2H-zinc sulphide | r2SCAN+rVV10 | lattice constant a: 3.791 Å | lattice constant c: 6.223 Å; vs observed: a = 3.822, c = 6.259 Å (hexagonal)
BaSnS2 in P2_1/c | r2SCAN0 | lattice constant a: 6.125 Å | lattice constant b: 12.291 Å | lattice constant c: 6.291 Å | cell angle β: 96.57 degrees; vs observed: a = 6.092, b = 12.162, c = 6.246 Å (monoclinic, P21/c setting, powder XRD, on the paper's own axes)
skutterudite EuRu4Sb12 | LDA | lattice constant a: 9.207 Å; vs observed: a = 9.288 Å (single crystal, 296 K, single-crystal X-ray diffraction)
Zn2In2S5 in R3m | r2SCAN+rVV10 | lattice constant a: 3.864 Å | lattice constant c: 45.492 Å; vs observed: a = 3.85, c = 46.27 Å (IIIa, 300 K)
chromium germanium carbide MAX phase | LDA | lattice constant a: 2.879 Å | lattice constant c: 11.765 Å; vs observed: a = 2.95, c = 12.08 Å (MAX phase)
Rh2VSn in I4/mmm | r2SCAN | lattice constant a: 4.113 Å | lattice constant c: 7.202 Å; vs observed: a = 4.062, c = 7.291 Å (tetragonally distorted Heusler)
Pb2Nb2O3(SeO3)4 in C2/c | HSE06 | lattice constant a: 26.676 Å | lattice constant b: 7.126 Å | lattice constant c: 7.747 Å | cell angle β: 94.47 degrees
zinc-blende gallium arsenide in F-43m | HSE06+D3 | lattice constant a: 5.611 Å; vs observed: a = 5.65 Å (zincblende, 298 K)